Simulation summary

| compound | space group | system | functional | remark | result | measured |
|---|---|---|---|---|---|---|
| antiperovskite Sc3AlC | Pm-3m | - | PET-OMAD-S (machine-learned potential) | - | longitudinal sound speed in the polycrystalline material 7.981 km/s; S-wave velocity of the polycrystalline material 5.027 km/s; elastic Debye temperature θD 630.5 K | - |
| Ta3W | P4/mmm | using the WMo3 cell parameters | PW91 | - | near-Fermi-level density of states (DOS, window half-width ≈ 0.2 eV) 0.926 states/eV per atom; Fermi-surface average of vF 6.381 10⁵ m/s | - |
| PbFCl-type ClFSr | - | - | DFT (PBEsol) | - | bulk modulus B0 55 GPa | bulk modulus = 61 GPa |
| AlAs | - | at 6 gigapascals | DFT-LDA | - | reciprocal of the direction-averaged inverse hole effective mass 0.252 m_0 | - |
| HgS2TeZn2 | P3m1 | - | Stillinger-Weber (force field) | - | elastic constant C44 25.88 GPa; ν_VRH 0.333; longitudinal sound speed in the polycrystalline material 4.654 km/s; S-wave velocity of the polycrystalline material 2.328 km/s; elastic Debye temperature θD 267.6 K | - |
| B3 BeSe | - | -0.75% equibiaxial strain in (001) | DFT (PBEsol) | - | reciprocal of the direction-averaged inverse hole effective mass 0.351 m_0; GH 54.83 GPa; Hill-averaged Young's modulus 134.9 GPa; strain energy per atom 1.157 meV/atom; direction-averaged in-plane stress σip (positive for tension) -1.093 GPa | - |
| Ga4Sr | I4/mmm | - | revPBE+SOC | - | near-Fermi-level density of states (DOS, window half-width ≈ 0.2 eV) 0.223 states/eV per atom | - |
| WMoGeSi | P3m1 | - | DFT (r2SCAN) | - | electrical resistivity at 300 K 18.2 micro-ohm cm | - |
| InN2Sc | R3m | at 2.5 gigapascals | vdW-DF-cx | - | average volume per atom 14.8 Å³ per atom | - |
| hexagonal PdTe | - | - | DFT (PBEsol) | - | lattice constant a 4.159 Å; unit cell dimension c 5.613 Å; volumetric mass density 9.242 g/cc; average distance from each atom to its closest neighbor 2.781 Å | a = 4.135, c = 5.674 Å (NiAs type), density = 9.18 g/cm³ (kotulskite, nickeline type) |
| rock-salt SbSc | - | at 1.5 gigapascals | BLYP | - | average volume per atom 26.3 Å³ per atom | SbSc (Fm-3m) at ambient pressure: volume = 25.14 Å³/atom (diffraction) |
| KLi2Sb | Fm-3m | - | DFT (PBEsol) | - | lowest ω_opt(Γ) (< 0 if imaginary) 123.3 cm-1; mean high-frequency relative permittivity 8.286; mean long-wavelength refractive index 2.879; optical birefringence (extraordinary minus ordinary) 0.000 | - |
| Ge | - | at 4.5 gigapascals | DFT (PBE) | - | calculated energy gap 0.15 eV | - |
| BAs | F-43m | on the lattice of BP | GW (G0W0@PBE) | - | calculated energy gap 1.60 eV | unstrained BAs (cubic (zinc blende), F-43m): band gap = 1.82 eV (single crystal, 300 K, UV-visible absorption) |
| CdO4Sr3 | Pm-3m | - | DFT-LDA | doubtful: it includes the strain energy of another functional's geometry | formation energy referenced to the Fm-3m phases of CdO and SrO 29.12 meV/atom | - |
| AlB2-type B2Y | P6/mmm | +2% [11-20] uniaxial strain | DFT-LDA | - | lowest ω_opt(Γ) (< 0 if imaginary) 358.6 cm-1 | - |
| rock-salt ScAs | Fm-3m | +2.4% biaxial strain in the (001) plane | DFT (PBE) | - | near-Fermi-level density of states (DOS, window half-width ≈ 0.2 eV) 0.136 states/eV per atom; orientationally averaged unscreened plasma frequency 2.906 eV; in-plane Drude plasma frequency 2.843 eV; c-axis Drude plasma frequency 3.027 eV; mean ρ0 × λ over crystal directions 41.60 10⁻¹⁶ Ω m²; ρλ figure of merit for basal-plane transport 43.21 10⁻¹⁶ Ω m² | - |
| Ba2Cl3F | Pn-3m | - | DFT-LDA | doubtful | reciprocal of the direction-averaged inverse hole effective mass 1.073 m_0 | - |
| In4P3Sb | P-43m | - | DFT-LDA | - | empirically estimated Vickers hardness 4.403 GPa; longitudinal sound speed in the polycrystalline material 4.409 km/s; S-wave velocity of the polycrystalline material 2.360 km/s; elastic Debye temperature θD 262.5 K | - |
| HfPtSi | F-43m | +2.4% biaxial strain in the (001) plane | DFT (PBEsol) | - | bulk modulus B0 158 GPa | - |
| δ-CuTi | - | - | DFT-LDA | - | near-Fermi-level density of states (DOS, window half-width ≈ 0.2 eV) 1.208 states/eV per atom; Fermi-surface average of vF 3.909 10⁵ m/s | - |
| InSn3 | I4/mmm | - | DFT (PBEsol) | doubtful | ΔE_mix vs. I4/mmm In and I4/mmm Sn 3.607 meV/atom | - |
| B2 AlRu | - | at 6 gigapascals | PET-OMAD-S (machine-learned potential) | - | average volume per atom 12.8 Å³ per atom | AlRu (Pm-3m) at ambient pressure: volume = 13.39 Å³/atom (diffraction) |
| N2ScY | R3m | - | DFT-LDA | - | CBM effective mass 0.88 m_0 | - |